Crystal, Symmetry, System, Theory, Remark, Result, measured
C₂Hf₃Mo₃N₄, #164, -, DFT-r2SCAN, -, density of states N(E) averaged over approximately E_F ± 0.4 eV 0.420 states/eV per atom, -
Si7C6Ge, Cm, -, PET-OMAD-S (machine-learned potential), -, formation energy 0.4 eV/atom, -
calcite-type iron borate, #167, -, DFT-r2SCAN, not the ground state, cell volume per atom 9 Å3/atom, volume = 8.95 Å³/atom (diffraction)
Co₂GeSi, #4, under biaxial strain of +1% in the (001) plane, DFT-PBEsol, -, "strain energy per atom 2.337 meV per atom; average in-plane normal stress (+ tensile, − compressive) 3.451 GPa", -
Hf2ZrSiO8, I-4m2, on the lattice of Hf2TiSiO8, RPBE, -, harmonic mean of the directional hole effective masses 3.012 m₀, -
CuAu-ordered Ga2PAs, P-4m2, -1% biaxial strain in the (001) plane, DFT-PBEsol, without LO-TO splitting, highest-frequency Γ mode without LO–TO splitting 348 cm⁻¹, -
Ag₂BiHg, #216, -, DFT-PBEsol, -, cell volume per atom 22 Å3/atom, -
Ge₃Si, #115, under biaxial strain of -3% in the (100) plane, DFT-PBEsol, without LO-TO splitting, highest-frequency Γ mode without LO–TO splitting 416 cm⁻¹, -
KMnF₃ (potassium manganese fluoride), #123, -, DFT-PBEsol, -, cell volume per atom 15 Å3/atom, "KMnF3 (Pm-3m): volume = 14.68 Å³/atom (240 K, diffraction)"
NbO₆Ti₂, #21, -, DFT-PBEsol, -, magnetic moment per atom 0.1 Bohr magnetons per atom, -
CaMnS₂, #141, -, DFT-r2SCAN, -, theoretical bandgap 1.7 eV, -
KCu2BN2, I4/mmm, -, DFT (LDA), -, harmonic mean of the directional hole effective masses 1.047 m₀, -